Simulation summary

Crystal & Symmetry & System & Method & Remark & Result & lab value \\
\hline
Ti5Ge3 & P63/mcm & Hf substituting for Ti (8-fold site), 1 in 20 & GGA-PBEsol & - & density of states within about 0.4 eV of the Fermi level 0.730 states/eV per atom & - \\
SnSiC2 & R3m & (11-20) surface, 6.6 Å film & PET-OMat-S (machine-learned potential) & - & surface energy 1.8 J/m² & - \\
InSb (indium antimonide) & P3m1 & neutral In antisite on the Sb site, 36-atom cell & PBE+D3(BJ) & doubtful & net spin moment of the cell 0.235 μB; largest spin moment on one atom 0.053 μB & - \\
FeB & Cmcm & (001) surface, 8.9 Å film & GGA-PBEsol & - & net moment 0.7 μB per atom & - \\
TiCoNiSi$_6$ & P3m1 & neutral Co antisite on the Si site (next to 3 Co, 6 Si and 1 Ti), 36-atom cell, from the pure elements & AM05 & doubtful: it includes the strain energy of another functional's geometry & defect formation energy 1.0 eV & - \\
PtPdSi$_2$(010) surface & Pmc2$_1$ & 6.1 Å film & LDA & - & work function 5.2 eV & - \\
Pt$_2$GeSi(100) surface & Pmn2$_1$ & 5.5 Å film & GGA-PBE & - & surface energy 1.2 J/m² & - \\
BeGeAs$_2$(11$\bar{2}$0) surface & R3m & 3.8 Å film & PBE+rVV10L & doubtful: it includes the strain energy of another functional's geometry & surface energy 0.7 J/m² & - \\
rutile GeO2 & P42/mnm & - & HSE06@PBE & - & calculated band gap 3.0 eV & band gap = 4.68 eV (rutile, 10 K, optical absorption) \\
Bi2Sb2S3Te3 & Cm & sheet, 2 layers & PBE+D3(BJ) & doubtful & ionization potential 5.8 eV & - \\
GaAlO$_3$(11$\bar{2}$0) surface & R$\bar{3}$ & 9.8 Å film & HSE06@PBE & - & ionization potential 8.4 eV & - \\
B20 cobalt monogermanide(001) surface & P2$_1$3 & 9.3 Å film & PBE+rVV10L & doubtful: it includes the strain energy of another functional's geometry & surface energy 1.6 J/m² & - \\
Ga$_4$Al$_2$P$_5$As & Pmm2 & neutral P vacancy (site 1 of 5), 48-atom cell, from the pure elements & r²SCAN & doubtful: it includes the strain energy of another functional's geometry & defect formation energy 4.0 eV & - \\
Hf3Se2S4 & - & sheet & GGA-PBEsol & - & electron affinity 5.1 eV & - \\
ZnGeO3 & C2/c & - & r²SCAN & doubtful: it includes the strain energy of another functional's geometry & energy of formation -1.7 eV per atom & - \\
CoCuSi$_4$(11$\bar{2}$0) surface & R$\bar{3}$m & 3.8 Å film & PET-OMat-S (machine-learned potential) & - & surface energy 1.2 J/m² & - \\
LuAu$_2$In & Fm$\bar{3}$m & Pb-for-In substitution, 1 in 8 & r²SCAN & - & lattice constant a 6.888 Å; mean distance from the doped site to its 8 nearest neighbours 3.076 Å; change in volume per atom 0.826 % & - \\
T2-MgAl$_2$C$_2$(10$\bar{1}$1) surface & P$\bar{3}$m1 & 10.5 Å film & GGA-PBE & - & calculated smallest direct gap 1.772 eV & - \\
CuAgBr$_2$(11$\bar{2}$0) surface & R3m & 6.1 Å film & GGA-PBEsol & - & electron affinity 4.1 eV & - \\
Si$_5$CGe$_4$(11$\bar{2}$0) surface & R3m & 5.6 Å film & LDA & - & work function 4.7 eV & - \\
CoSbS (cobalt antimony sulfide) & P2$_1$3 & neutral S antisite on the Co site, 24-atom cell & LAK & - & net spin moment of the cell 0.993 μB; largest spin moment on one atom 0.328 μB & - \\
TiSnSi$_2$O$_8$ & P3m1 & - & MACE-MPA-0 (machine-learned potential) & - & highest zone-centre vibration of the computed cell 1159 cm⁻¹ & - \\
Ce$_2$O$_3$ (cerium(III) oxide) & P$\bar{3}$m1 & (0001) face, 17.8 Å film & GGA-PBEsol & - & density of states within about 0.2 eV of the Fermi level 1.743 states/eV per atom; spin polarisation near the Fermi level 96.66 %; largest spin moment on one atom 0.913 μB & - \\
Ni$_4$AuCuSn$_2$ & R$\bar{3}$m & neutral Au vacancy, 32-atom cell & GGA-PBEsol & - & mean outward shift of the defect site's first shell of neighbours -0.048 Å; largest shift of a host atom 0.081 Å & - \\
CrGeTe$_2$(001) surface & Pnnm & 8.1 Å film & GGA-PBE & - & calculated band gap 0.0 eV & - \\
SbVTe$_3$Se & - & free-standing 2D crystal & GGA-PBEsol & doubtful & work function 5.0 eV & - \\
BeCdSn$_2$P$_4$ & I$\bar{4}$ & - & PET-MAD-S 1.6 (machine-learned potential) & - & bulk modulus 69 GPa & - \\
ScSe (scandium monoselenide) & I4/mmm & I-for-Se substitution, under -1.6% of biaxial strain in the (001) plane, 1 in 16 & r²SCAN & doubtful: it includes the strain energy of another functional's geometry & substitution energy 2.9 eV & - \\
Hf8Al3Ge & P422 & Ga substituting for Al (site 2 of 3), 1 in 6 & GGA-PBEsol & - & lattice constant a 6.665 Å; lattice constant c 5.240 Å; mean distance from the doped site to its 10 nearest neighbours 2.786 Å; change in volume per atom -0.351 % & - \\
baddeleyite-type hafnium oxide(010) surface & - & 7.7 Å film & GGA-PBEsol & - & ionization potential 3.7 eV & - \\
Li$_2$TaNbO$_6$ & C2 & - & r²SCAN & doubtful: it includes the strain energy of another functional's geometry & energy of formation -2.8 eV per atom & - \\
GaS & R3m & - & PBE0@PBE & - & calculated band gap 2.9 eV & GaS (3-layer polytype, R3m): band gap = 2.53 eV (nanostructure, optical) \\